monoclinic InSb₅Te₉ [Cm], two-dimensional (2D) nanosheet, 1-layer slab by HISS → calculated direct band gap 1.150 eV
PdF₄, thin (100)-oriented layer, ~12 Å thick, outermost F replaced by Cl by HISS → calculated direct band gap 1.929 eV
RbKNaSb [P-3m1] by hybrid DFT (HSE06) → calculated direct band gap 0.896 eV
orthorhombic ordered GeS₀.₅Se₀.₅ [Pmc2₁], two-dimensional (2D) nanosheet, 2-layer by PBE0@PBE → calculated direct band gap 2.244 eV; vs experimental value: bulk GeS0.5Se0.5 (alloy, Pnma): smallest direct gap = 1.38 eV (polarised absorption and photoreflectance)
tetragonal AgCd₂GaO₄ (100) [I4̄2m], 7.7 Å thick by r2SCAN+D3(BJ) → calculated direct band gap 0.949 eV
rhombohedral Ra₂AsI (112̄0) [R3̄m], 7.4 Å thick by hybrid DFT (HSE06) → calculated direct band gap 0.777 eV
SrInAlTe₄, thin (100)-oriented layer, approximately 12 Å thick, indexed in the unit cell of the ordered structure by hybrid DFT (HSE06) → calculated direct band gap 2.048 eV
monoclinic ordered In₀.₂₅Al₀.₇₅As₀.₂₅Sb₀.₇₅ (010) [Cm], 4.3 Å thick by optPBE-vdW → calculated direct band gap 1.686 eV
orthorhombic AgNO₃ [P2₁2₁2] by HSEsol → calculated direct band gap 4.131 eV
cubic Sr₂NF (001) [Fd3̄m], 13.2 Å thick by DFT (r2SCAN) → calculated direct band gap 1.199 eV
monoclinic CaYAgS₃ (100) [P2₁/m], 7.3 Å thick by hybrid DFT (HSE06) → calculated direct band gap 1.641 eV
orthorhombic BaCaSi [Pnma] by hybrid DFT (HSE06) → calculated direct band gap 0.703 eV
orthorhombic ordered In₀.₅Ga₀.₅S₀.₅Se₀.₅ (100) [Pmn2₁], 5.8 Å thick by HLE16 → calculated direct band gap 1.051 eV
hexagonal CsMgBr₃ [P6₃/mmc] by DFT (PBEsol) → calculated direct band gap 4.087 eV
cubic Fr₂TlAlF₆ [Fm3̄m] by DFT (r2SCAN) → calculated direct band gap 6.211 eV
trigonal Ga₂AlAs₃ [P31m] by DFT (LDA) → calculated direct band gap 0.535 eV